AlGaIn2Se6 (space group #146), +1% uniaxial deformation along [0001] by PBEsol (remark: doubtful) -> DOS within ~0.2 eV of E_F 0.020 states/eV per atom
SnNiAg2 (space group #6), +3.6% (001) biaxial strain, out-of-plane dimension fixed by PBE -> DOS within ~0.2 eV of E_F 0.423 states/eV per atom, E_strain 22.42 meV atom⁻¹, mean in-plane normal stress in the tension-positive convention 5.174 GPa
CuAgAs2S2 (space group #26) by PET-OMAD-S (machine-learned potential) -> modulus of rigidity (Hill average) 19.30 GPa, Young's modulus E in the Hill approximation 52.65 GPa
CuAsCl4 (space group #12), same cell size and shape as CuSbCl4 by PBEsol0 -> theoretical E_g (direct) 2.170 eV
SnTiBa2O6 (space group #225), +0.8% isotropic strain within the (001) plane by rigid-ion Morse (force field) -> E_strain 1.260 meV atom⁻¹, mean in-plane normal stress in the tension-positive convention 1.862 GPa
Zr3HfSi4 (space group #25) by PET-OMAD-S (machine-learned potential) -> volume 17.5 Å3/atom
Ti3Sr2BaO9 (space group #123) by PBE -> ΔE_f -3.13 eV per atom
PbSiGe2 (space group #156) by PET-OMat-S (machine-learned potential) -> ΔE_f 0.25 eV per atom
CaIn2Si2 (space group P4mm), +1% biaxial strain in the (001) plane by WC (remark: doubtful) -> DOS within ~0.2 eV of E_F 0.193 states/eV per atom
Lu2CsCAs (space group #99) by PET-OMat-S (machine-learned potential) -> single-crystal elastic constant C44 5.88 GPa, Poisson's ratio ν_H in the Hill approximation 0.286, polycrystalline longitudinal sound velocity 2.898 km/s, aggregate shear-wave velocity V_S 1.585 km/s, Debye temperature from elastic constants 164.5 K
In2TeS (space group Ima2), at 1 GPa by PET-OMat-S (machine-learned potential) -> volume 29.2 Å3/atom
HfZrSi2O8 (space group I-4m2), +3% biaxial strain in the (001) plane, other dimensions held by MACE-MPA-0 (machine-learned potential) -> E_strain 23.55 meV atom⁻¹, mean in-plane normal stress in the tension-positive convention 10.17 GPa
PtCo (space group #221), external pressure of 6 GPa by PBE -> net spin moment 1.12 Bohr magnetons per atom; vs expt.: PtCo (tetragonal, P4/mmm) at ambient pressure: saturation moment per atom 1.18 μB (low temperature)
PtZrGe (space group #216), external pressure of 2 GPa by PET-MAD-S 1.6 (machine-learned potential) -> volume 19.3 Å3/atom; vs expt.: PtZrGe (Pnma) at ambient pressure: volume 16.91 Å³/atom (295 K, diffraction)
2H-WSe2 (space group P63/mmc), +4.5% shear strain between [1-100] and [0001] by PBE+D3(BJ) (remark: doubtful) -> conduction-band effective mass 0.45 m0
BeZn3S4 (space group P3m1), -1% biaxial strain in the (11-20) plane by r²SCAN -> volume 18.1 Å3/atom